Calculated properties

monoclinic ordered Sn0.5Si0.5O2 (Pc) was studied in HSE06@PBE, where its theoretical minimum vertical band gap equals 5.147 eV.
beta-GaSe was studied in r²SCAN, where its theoretical minimum vertical band gap equals 1.329 eV. Experiment gives it a smallest direct gap of 1.97 eV (powder, diffuse reflectance).
The (11-20) facet of trigonal ordered In0.5Al0.5P (P3m1) (6.0 Å slab) was studied in HSE06@PBE, where its theoretical minimum vertical band gap equals 2.130 eV. Experiment gives In0.5Al0.5P (alloy, F-43m) a smallest direct gap of 2.69 eV (film, 5 K).
Within PBE, the (010) facet of α-PbO2-type TiO2 (11.2 Å slab) is found to have a theoretical minimum vertical band gap of 2.604 eV. In experiments on bulk TiO2 (anatase, I41/amd), the smallest direct gap is 3.5 eV.
Within HSE06@PBE, the (11-20) facet of trigonal ZnSiN2 (P3m1) (7.7 Å slab) is found to have a theoretical minimum vertical band gap of 2.425 eV.
The (11-20) facet of rhombohedral ordered Hg0.2Zn0.8Se0.6Te0.4 (R3m) (8.3 Å slab) was studied in HSE06, where its theoretical minimum vertical band gap equals 2.225 eV.
Within PBE0@PBE, the (11-20) surface of CuPt-ordered In2PAs (R3m) (4.2 Å film) is found to have a theoretical minimum vertical band gap of 3.019 eV.
Within r²SCAN, the (110) facet of tetragonal Y2Sc3N5 (I4/mmm) (7.0 Å slab) is found to have a theoretical minimum vertical band gap of 0.564 eV.
Within HSE06@PBE, the (11-20) facet of rhombohedral TlBiSeTe (R3m) (4.4 Å slab) is found to have a theoretical minimum vertical band gap of 1.847 eV.
Within PBE, the (110) surface of SnSiGe2 (I-42d) (4.2 Å film, hydrogen-capped) is found to have a theoretical minimum vertical band gap of 1.985 eV.
Within revPBE+D3, the (110) facet of zinc-blende CdTe (F-43m) (6.9 Å slab) is found to have a theoretical minimum vertical band gap of 1.692 eV. Measurements on bulk CdTe (zinc blende, F-43m) find a band gap of 1.5 eV.
A sheet of Hf2ZrS4Te2 (C2/m) (1 layer) was studied in optB88-vdW, where its theoretical minimum vertical band gap equals 1.161 eV.
Within HSE06, the (11-20) surface of hexagonal diamond Si (P63/mmc) (11.4 Å film, hydrogen-capped) is found to have a theoretical minimum vertical band gap of 2.005 eV. Measurements on bulk Si (diamond, Fd-3m) find a smallest direct gap of 3.3 eV (300 K).
The (010) facet of monoclinic Ga2AlP2As (Cm) (7.8 Å slab) was studied in PBE0@PBE, where its theoretical minimum vertical band gap equals 2.766 eV.
Within HSE06@PBE, the (10-11) facet of ilmenite-type LiNbO3 (4.3 Å slab) is found to have a theoretical minimum vertical band gap of 5.190 eV. Experimentally, bulk LiNbO3 (R3c) has a smallest direct gap of 4.3 eV (single crystal, 298 K, direct transition).
Within HSE06@PBE, the (100) facet of anatase-type ZrO2 (I4_1/amd) (8.1 Å slab) is found to have a theoretical minimum vertical band gap of 6.032 eV. Experimentally, bulk ZrO2 (monoclinic, P21/c) has a smallest direct gap of 5.3 eV (electron energy loss spectroscopy).